Computed values

LiOsMoO6 [P4_2nm]; r²SCAN; V/N 10.8 Å^3/atom
fluorite-type AuGa2; r²SCAN; bulk modulus B_0 88 GPa
PBrCl3 [Cm]; r2SCAN+D4; net magnetization 0.00 Bohr magnetons per atom
Ni2MnOsO6 [R3]; r2SCAN+U; net magnetization 0.50 Bohr magnetons per atom
CsLi2Sn2Ge2 [R-3m]; r²SCAN; net magnetization 0.00 Bohr magnetons per atom
KSb [P2_1/c]; r2SCAN+D3; ΔH_f -0.58 eV/atom; vs measured: formation enthalpy -83 kJ/mol, or -0.43 eV/atom (298 K, thermochemical tables)
Ti5Sb3 [P6_3/mcm]; PBE; ΔH_f -0.47 eV/atom
Bi2ReO6F [Cc]; r2SCAN+rVV10; V/N 14.0 Å^3/atom
Hg2TeBr3 [C2/m]; r2SCAN+rVV10; net magnetization 0.00 Bohr magnetons per atom
Pt2Be [I4/mmm]; r²SCAN; ΔH_f -0.59 eV/atom
Li2RuSbO6 [Pnn2]; r²SCAN; calculated min. direct gap 1.37 eV
Cs3PO4 [I-42m]; r²SCAN; ΔH_f -2.27 eV/atom; vs measured: Cs3PO4 (Pnma): formation enthalpy -1909 kJ/mol (298 K)
V2CrB2 [P4/mbm]; r²SCAN; ΔH_f -0.71 eV/atom
HgSO4 [Pmn2_1]; HSE06; calculated min. direct gap 3.71 eV; bandgap calculated with spin–orbit coupling (SOC) 3.18 eV; density 6.24 g/cm³; decomposition energy (negative if stable) -45 meV per atom; vs measured: band gap 4.13 eV (298 K, UV-Vis-NIR transmittance), density 6.47 g/cm³ (orthorhombic, 298 K)
Ac2CuFeO6 [R-3]; r²SCAN; density 9.09 g/cm³; decomposition energy (negative if stable) -35 meV per atom; atomisation energy per atom 5.83 eV/atom; total density of states (TDOS) at E_F 0.05 per eV per atom
VBrF [R-3m]; r2SCAN+rVV10; net magnetization 0.00 Bohr magnetons per atom